Simulation summary

| Formula | Symmetry | Case | Method | Result | experiment |
|---|---|---|---|---|---|
| Sb₂STe₂ | - | free-standing 2D crystal | DFT (PBEsol) | a-axis length 4.114 angstrom; average nearest-neighbor distance 2.885 angstrom; thickness excluding van der Waals radii 7.097 angstrom | - |
| Zr₂HfO₆ | P3̄m1 | - | DFT (r2SCAN) | a-axis length 3.587 angstrom; lattice parameter c 8.786 angstrom; ρ_calc 7.752 g cm⁻³; average nearest-neighbor distance 2.187 angstrom | - |
| GeBiSbTe4 | R3m | - | DFT (PBEsol) | a-axis length 4.269 angstrom; lattice parameter c 39.60 angstrom; ρ_calc 7.282 g cm⁻³; average nearest-neighbor distance 2.991 angstrom; minimum first-shell coordination distance d_min of Te 2.879 angstrom; longest Te bond length in the first coordination shell 3.374 angstrom | - |
| FePtNi | P3m1 | - | DFT (PBE) | a-axis length 2.673 angstrom; lattice parameter c 6.362 angstrom; ρ_calc 13.06 g cm⁻³; average nearest-neighbor distance 2.547 angstrom; minimum first-shell coordination distance d_min of Pt 2.673 angstrom; longest Pt bond length in the first coordination shell 2.706 angstrom | - |
| Er2VC2 | Pnma | - | DFT (PBE) | a-axis length 6.508 angstrom; lattice constant b 5.031 angstrom; lattice parameter c 9.845 angstrom | - |
| ZrSeTe | - | sheet | DFT (PBE) | a-axis length 3.889 angstrom; average nearest-neighbor distance 2.771 angstrom; thickness excluding van der Waals radii 3.371 angstrom | - |
| CdNiEr₄ | F4̄3m | - | DFT (PBE) | a-axis length 13.36 angstrom | a = 13.333 Å (Guinier powder X-ray diffraction) |
| V₂Be₂GeO₇ | P4̄2₁m | - | PBE+U | a-axis length 7.383 angstrom; lattice parameter c 4.719 angstrom | - |
| GeGa₂Te₄ | R3̄m | (0001)-plane biaxial strain: +0.8% | rev-vdW-DF2 | a-axis length 4.125 angstrom; lattice parameter c 39.02 angstrom; ρ_calc 6.261 g cm⁻³; average nearest-neighbor distance 2.824 angstrom; minimum first-shell coordination distance d_min of Ge 2.922 angstrom; longest Ge bond length in the first coordination shell 2.922 angstrom | - |
| MoTi₃Si₄ | Pmmm | (010)-plane biaxial strain: -2.25% | DFT (PBEsol) | a-axis length 3.413 angstrom; lattice constant b 4.433 angstrom; lattice parameter c 7.343 angstrom; ρ_calc 5.259 g cm⁻³; average nearest-neighbor distance 2.503 angstrom; minimum first-shell coordination distance d_min of Si 2.494 angstrom | - |
| Mg₂AsH | R3̄m | P = 10 GPa | DFT (PBEsol) | a-axis length 4.584 angstrom; lattice parameter c 9.102 angstrom; ρ_calc 3.745 g cm⁻³; average nearest-neighbor distance 2.146 angstrom; mean H-site bond distance (CN = 2) 2.017 angstrom | - |
| Sc₃C₂F | P3̄m1 | P3m1 configuration, 33% heteroatomic pairs | DFT (r2SCAN) | a-axis length 3.337 angstrom; lattice parameter c 8.232 angstrom; ρ_calc 3.721 g cm⁻³; average nearest-neighbor distance 2.281 angstrom | - |
| Al₂GaInN₄ | I4̄ | P = 5 GPa | DFT (PBEsol) | a-axis length 4.525 angstrom; lattice parameter c 8.973 angstrom; ρ_calc 5.324 g cm⁻³; average nearest-neighbor distance 1.917 angstrom; minimum first-shell coordination distance d_min of In 2.115 angstrom; longest In bond length in the first coordination shell 2.115 angstrom | - |
| Hf₂In₂O₇ | Fd3̄m | P = 6 GPa | DFT (r2SCAN) | a-axis length 10.20 angstrom; ρ_calc 8.748 g cm⁻³; average nearest-neighbor distance 2.083 angstrom; mean Hf-site bond distance (CN = 6) 2.037 angstrom | - |
| CrCd₂O₄ | I4/mmm | P = 5 GPa | DFT (PBE) | a-axis length 3.647 angstrom; lattice parameter c 12.18 angstrom; ρ_calc 6.987 g cm⁻³; average nearest-neighbor distance 1.985 angstrom; minimum first-shell coordination distance d_min of Cr 1.823 angstrom; longest Cr bond length in the first coordination shell 1.997 angstrom | - |
| MnPdF4 | Cmmm | spins ferromagnetic | DFT (PBEsol) | a-axis length 7.000 angstrom; lattice constant b 7.049 angstrom; lattice parameter c 3.213 angstrom; ρ_calc 4.972 g cm⁻³; average nearest-neighbor distance 2.029 angstrom | - |
| ZrSe₂ | - | free-standing 2D crystal | DFT (PBEsol) | a-axis length 3.738 angstrom; average nearest-neighbor distance 2.674 angstrom; thickness excluding van der Waals radii 3.158 angstrom; minimum first-shell coordination distance d_min of Zr 2.674 angstrom; longest Zr bond length in the first coordination shell 2.674 angstrom | - |
| BiSb₃Te₆ | Cm | (100)-plane biaxial strain: -2.4% | PBE+D3(BJ) | a-axis length 20.63 angstrom; lattice constant b 4.197 angstrom; lattice parameter c 7.278 angstrom; ρ_calc 7.109 g cm⁻³; average nearest-neighbor distance 3.014 angstrom; minimum first-shell coordination distance d_min of Bi 3.050 angstrom | - |
| Al₂Zr₃Hf₃N₂ | Amm2 | (100)-plane biaxial strain: +2.4% | DFT (PBEsol) | a-axis length 8.736 angstrom; lattice constant b 3.390 angstrom; lattice parameter c 11.64 angstrom; ρ_calc 8.584 g cm⁻³; average nearest-neighbor distance 2.378 angstrom; minimum first-shell coordination distance d_min of N 2.232 angstrom | - |
| defect chalcopyrite Al₂CdS₄ | I4̄ | - | DFT (r2SCAN) | a-axis length 5.595 angstrom; lattice parameter c 10.15 angstrom; ρ_calc 3.080 g cm⁻³; average nearest-neighbor distance 2.297 angstrom; minimum first-shell coordination distance d_min of Al 2.254 angstrom; longest Al bond length in the first coordination shell 2.260 angstrom | a = 5.564, c = 10.32 Å (defect chalcopyrite, 298 K), density = 3.06 g/cm³ (thiogallate) |
| Co₆MoTa | P6̄m2 | - | DFT (PBEsol) | a-axis length 5.078 angstrom; lattice parameter c 4.069 angstrom; ρ_calc 11.52 g cm⁻³; average nearest-neighbor distance 2.460 angstrom | - |
| In₃Ca₂As₃ | P4mm | - | DFT (PBEsol) | a-axis length 4.424 angstrom; lattice parameter c 9.466 angstrom; ρ_calc 5.820 g cm⁻³; average nearest-neighbor distance 2.968 angstrom | - |
| Nb₄TiCN₄ | C2/m | under uniaxial strain of +1% in the [100] direction | DFT (r2SCAN) | a-axis length 10.44 angstrom; lattice constant b 3.089 angstrom; lattice parameter c 7.639 angstrom; ρ_calc 7.587 g cm⁻³; average nearest-neighbor distance 2.156 angstrom; minimum first-shell coordination distance d_min of N 2.131 angstrom | - |
| Bi₃Sb₂Te₅ | R3̄m | - | DFT (PBEsol) | a-axis length 4.735 angstrom; lattice parameter c 47.99 angstrom; ρ_calc 8.066 g cm⁻³; average nearest-neighbor distance 3.157 angstrom; minimum first-shell coordination distance d_min of Te 3.121 angstrom; longest Te bond length in the first coordination shell 3.208 angstrom | - |